Computed values

## AlBP₂, 2D sheet
DFT-HSE06 results
CBM depth below vacuum: 3.32 eV

## BST 50/50 (space group P4/mmm), on the lattice of BaSrHf2O6
PBEsol0 results
theoretical minimum direct band gap: 3.486 eV
observed: BaSrTi2O6 (alloy, Pm-3m): smallest direct gap = 3.96 eV (film, optical transmittance)

## FeNi2O3 (space group P-3m1), +1.6% biaxial strain in the (10-10) plane
DFT-PBE results
remark: not the ground state
net magnetization: 1.29 μB/atom

## Zn₃HgS₃Se (space group P3m1)
DFT-PBEsol results
bulk modulus B0: 68 GPa

## NbFe₂ (space group P6₃/mmc), on the lattice of Fe2Mo
DFT-PBEsol results
density of states within about 0.4 eV of the Fermi energy: 1.253 states/eV per atom
max. atomic spin moment ms: 0.500 μ_B

## ordered AlP₀.₂₅As₀.₇₅ (space group Pm)
DFT-PBEsol results
D_calc: 3.389 g cm⁻³
average nearest-neighbor distance: 2.416 Å
lattice parameter a: 6.523 Å
length of lattice vector b: 3.972 Å
c-axis length: 6.877 Å
β (conventional cell): 90.00 deg

## Mg2GeO2S2 (space group Cm), -1.2% biaxial strain in the (001) plane
DFT-PBEsol results
lattice parameter a: 11.46 Å
length of lattice vector b: 6.621 Å
c-axis length: 5.477 Å
D_calc: 3.476 g cm⁻³
average nearest-neighbor distance: 2.006 Å
d_min(Mg–first shell): 2.084 Å

## moschelite (dimercury diiodide), at 1 GPa
r²SCAN+D3(BJ) results
atomic volume: 34.0 Å3/atom
observed: HgI (I4/mmm) at ambient pressure: volume = 35.39 Å³/atom (diffraction)